First-principles data

At the GGA-PBEsol level, tetragonal ordered Hf₀.₂₅Ti₀.₇₅ in P4/mmm shows a volume per atom of 18 Å3/atom.
According to r2SCAN-L, trigonal TiMo₃Si₂C₆ in P3m1 (-0.75% [0001] uniaxial strain) has a volume per atom of 12 Å3/atom.
According to LDA, Ba3As2 in P-3m1 has a volume per atom of 35 Å3/atom.
At the PET-OMat-S (machine-learned potential) level, hexagonal CaPtP in P6̄m2 shows a volume per atom of 20 Å3/atom.
According to r²SCAN, monoclinic ordered PbS₀.₂Se₀.₈ in C2/m has a volume per atom of 29 Å3/atom.
According to PET-OMat-S (machine-learned potential), PbSi4GeC4 in Cm has a volume per atom of 14 Å3/atom.
According to r²SCAN, Y2ScInN4 in Pmmm has a volume per atom of 13 Å3/atom.
According to r²SCAN, monoclinic Ta₃WAs₄ in C2 has a volume per atom of 17 Å3/atom.
At the MACE-MPA-0 (machine-learned potential) level, La3O2S in P-3m1 shows a volume per atom of 19 Å3/atom.
At the LDA level, ScAlN2 in P2/m shows a volume per atom of 10 Å3/atom.
According to HSE06, tetragonal ordered Zr₀.₅Ti₀.₅TaNb₂Ge₂ in I4mm has a volume per atom of 17 Å3/atom.
According to vdW-DF3-opt2, tetragonal MgNaAgSnS₄ in I4̄ has a volume per atom of 25 Å3/atom.
According to GGA-PBEsol, PNO in I212121 (-1.6% uniaxial strain along [100]) has a volume per atom of 12 Å3/atom.
At the OFR2 level, CaMg2La in Fm-3m shows a volume per atom of 30 Å3/atom.
Experimentally, unstrained RhIn (Pm-3m) has a volume of 16.32 Å³/atom (diffraction). At the LDA level, CsCl-type RhIn in Pm-3m (-3% biaxial strain in the (001) plane) shows a volume per atom of 16 Å3/atom.
At the r²SCAN level, monoclinic HgTl₂PbBr₄ in C2/m (biaxially strained by -1.5% in the (010) plane) shows a volume per atom of 34 Å3/atom.
According to r²SCAN, orthorhombic TaRh in Pmma has a volume per atom of 16 Å3/atom.
According to r2SCAN+D3(BJ), O1-NiO₂ in P3̄m1 has a volume per atom of 10 Å3/atom.
According to EAM (force field), monoclinic Cu₄Al in C2/m has a volume per atom of 13 Å3/atom.
According to HSE06, monoclinic Si₆CGe₅ in C2 has a volume per atom of 19 Å3/atom.
According to GGA-PBEsol, Mg2HfTiO6 in R3 (-0.75% uniaxial strain along [0001]) has a volume per atom of 11 Å3/atom.
At the r²SCAN level, tetragonal BeCN₂ in I4̄m2 shows a volume per atom of 9 Å3/atom.
According to PET-MAD-S 1.6+D3(BJ) (machine-learned potential), 1T-HfS₂ in P3̄m1 has a volume per atom of 22 Å3/atom.
At the HSE06 level, In4C3 in R-3m shows a volume per atom of 17 Å3/atom.
At the SevenNet-0 (machine-learned potential) level, MgY2F8 in C2/m shows a volume per atom of 13 Å3/atom.
According to HSE06, monoclinic LiSeAsS in Pm has a volume per atom of 21 Å3/atom.
At the GGA-PBEsol level, rhombohedral NaIrSe₂ in R3m shows a volume per atom of 21 Å3/atom.
At the r2SCAN+SOC level, In7Sn2 in P-31m (-0.8% biaxial strain in the (11-20) plane) shows a volume per atom of 26 Å3/atom.
According to GGA-PBEsol, trigonal ordered Cd₀.₇₅Hg₀.₂₅S₀.₂₅Te₀.₇₅ in P3m1 has a volume per atom of 32 Å3/atom.
At the HSE06 level, monoclinic Zr₂Fe₂Al in C2/m shows a volume per atom of 16 Å3/atom.
At the r²SCAN level, triclinic ordered In₀.₅Ga₀.₅SbO₄ in P1̄ shows a volume per atom of 12 Å3/atom.
At the r²SCAN level, orthorhombic Ti₂NbIn in Cmmm shows a volume per atom of 18 Å3/atom.